DFT results

HSEsol run on ScSn (space group Cmcm) finished: average DOS within approximately ±0.2 eV of the Fermi level = 0.433 states/eV per atom, Fermi-surface average of v_F = 5.672 10⁵ m/s
LDA run on Sc₅Co₄Pt intermetallic (space group P4/mmm, tetragonal) finished: average DOS within approximately ±0.2 eV of the Fermi level = 0.616 states/eV per atom, spin polarisation of the electronic states near the Fermi level = 18.09 %, largest atomic spin magnetic moment = 0.448 Bohr magnetons
LDA run on LiBaN (space group P42/mmc), on the lattice of LiSrN finished: average DOS within approximately ±0.2 eV of the Fermi level = 0.105 states/eV per atom
PBEsol run on LaPtPb3 (space group I4mm) finished: average DOS within approximately ±0.2 eV of the Fermi level = 0.365 states/eV per atom
PBEsol run on rhombohedral bismuth (space group R3̄m, rhombohedral), -1.5% uniaxial strain parallel to [11̄00] finished: average DOS within approximately ±0.2 eV of the Fermi level = 0.109 states/eV per atom, elastic strain energy = 1.281 meV atom⁻¹, uniaxial stress (tension positive) = -0.748 GPa
TM run on YZrBi intermetallic (space group I4/mmm, tetragonal) finished: average DOS within approximately ±0.2 eV of the Fermi level = 0.971 states/eV per atom
LDA run on WGeSi (space group I4mm, tetragonal) finished: average DOS within approximately ±0.2 eV of the Fermi level = 0.156 states/eV per atom, Fermi-surface average of v_F = 4.989 10⁵ m/s, shear modulus (VRH average) = 172.5 GPa, Hill-averaged Young's modulus = 410.5 GPa, stiffness matrix element C11 = 400.4 GPa, stiffness matrix element C12 = 141.2 GPa
LDA run on BaIr2BP (space group I4mm) finished: average DOS within approximately ±0.2 eV of the Fermi level = 0.241 states/eV per atom
HSEsol run on WVGe₂Si₂ (space group Amm2, orthorhombic) finished: average DOS within approximately ±0.2 eV of the Fermi level = 0.278 states/eV per atom
LDA run on La2CoRh2Ni (space group C2/m), +1.6% uniaxial strain along [010], other dimensions held finished: average DOS within approximately ±0.2 eV of the Fermi level = 0.842 states/eV per atom
r2SCAN run on scandium silicide (Sc₂Si₃) (space group Imm2, orthorhombic), in the unit cell of Y₂Si₃ finished: average DOS within approximately ±0.2 eV of the Fermi level = 0.380 states/eV per atom, directionally averaged bare plasma frequency = 2.473 eV, (ρλ)_avg over directions = 34.56 10⁻¹⁶ Ω m²
rev-vdW-DF2 run on TaNbMo₃ intermetallic (space group R3m, rhombohedral) finished: average DOS within approximately ±0.2 eV of the Fermi level = 0.535 states/eV per atom
HSE06 run on Y2CuPd (space group Fm-3m) finished: average DOS within approximately ±0.2 eV of the Fermi level = 0.590 states/eV per atom, Fermi-surface average of v_F = 6.231 10⁵ m/s
r2SCAN run on titanium nickel silicide (TiNiSi₄) (space group P4/mmm, tetragonal), (100) plane strained biaxially by -0.8% finished: average DOS within approximately ±0.2 eV of the Fermi level = 0.351 states/eV per atom, directionally averaged bare plasma frequency = 3.956 eV, (ρλ)_avg over directions = 16.22 10⁻¹⁶ Ω m², elastic strain energy = 1.893 meV atom⁻¹, mean in-plane stress σ_∥ (positive = tensile) = -2.541 GPa
r2SCAN run on L21 MnCo₂Ge, [111] axis strained by +1.6%, remaining dimensions unchanged finished: average DOS within approximately ±0.2 eV of the Fermi level = 0.335 states/eV per atom, Fermi-surface average of v_F = 5.258 10⁵ m/s, spin polarisation of the electronic states near the Fermi level = 73.31 %, largest atomic spin magnetic moment = 3.272 Bohr magnetons, elastic strain energy = 3.522 meV atom⁻¹, uniaxial stress (tension positive) = 5.926 GPa [measured: unstrained MnCo2Ge (Fm-3m): ordered moment 3.25 μB (for Mn, XMCD)]
r2SCAN run on TaNbMn intermetallic (space group Imma, orthorhombic) finished: average DOS within approximately ±0.2 eV of the Fermi level = 0.726 states/eV per atom, spin polarisation of the electronic states near the Fermi level = 46.86 %, largest atomic spin magnetic moment = 2.249 Bohr magnetons
HSE06 run on zirconium monogermanide (space group Cmcm, orthorhombic) finished: average DOS within approximately ±0.2 eV of the Fermi level = 0.273 states/eV per atom, Fermi-surface average of v_F = 5.046 10⁵ m/s
optB88-vdW run on Pb₄SiGe₃ (space group R3m, rhombohedral) finished: average DOS within approximately ±0.2 eV of the Fermi level = 0.421 states/eV per atom
HSE06 run on AgCuAl intermetallic (space group P6̄m2, hexagonal) finished: average DOS within approximately ±0.2 eV of the Fermi level = 0.178 states/eV per atom, Fermi-surface average of v_F = 12.66 10⁵ m/s, shear modulus (VRH average) = 48.92 GPa, Hill-averaged Young's modulus = 127.1 GPa, stiffness matrix element C11 = 192.8 GPa, stiffness matrix element C12 = 77.60 GPa
HSE06 run on TiGaAl intermetallic (space group P6̄m2, hexagonal), in the unit cell of ScGaAl finished: average DOS within approximately ±0.2 eV of the Fermi level = 0.482 states/eV per atom, Fermi-surface average of v_F = 4.952 10⁵ m/s
r2SCAN run on Ba₄Cu₂Sb₃P (space group Cm, monoclinic) finished: average DOS within approximately ±0.2 eV of the Fermi level = 0.525 states/eV per atom
WC run on YNiHgGe2 (space group I-4m2), +1.5% biaxial strain in the (001) plane finished: average DOS within approximately ±0.2 eV of the Fermi level = 0.278 states/eV per atom
HSE06 run on CdLa3O (space group Pm-3m) (remark: doubtful) finished: average DOS within approximately ±0.2 eV of the Fermi level = 0.539 states/eV per atom
HSE06 run on V₂W intermetallic (space group C2/m, monoclinic) finished: average DOS within approximately ±0.2 eV of the Fermi level = 0.833 states/eV per atom